Computed values

| formula | space group | system | theory | atomic volume [A^3/atom] | measured |
|---|---|---|---|---|---|
| SnCdSeS | R3m, #160 | 1 + 1 superlattice | PBEsol | 23.1 | - |
| MnCdSn2N2P2 | P3m1, #156 | 1 + 1 superlattice | PET-OMat-S (machine-learned potential) | 19.4 | - |
| ScInB2N4 | P3m1, #156 | 1 + 1 superlattice | PET-OMAD-S (machine-learned potential) | 10.2 | - |
| CoNiSi2Ge2 | P4mm, #99 | 1 + 1 superlattice | PBEsol | 13.8 | - |
| PtNiSi2 | Pmn21, #31 | - | PET-OMat-S (machine-learned potential) | 13.8 | - |
| AlInPAs | R3m, #160 | - | GFN1-xTB (tight binding) | 23.7 | - |
| AlN | - | - | PBE | 10.6 | volume = 10.43 Å³/atom (diffraction) |
| ZrSnO4 | P21/c, #14 | - | SevenNet-0 (machine-learned potential) | 13.0 | - |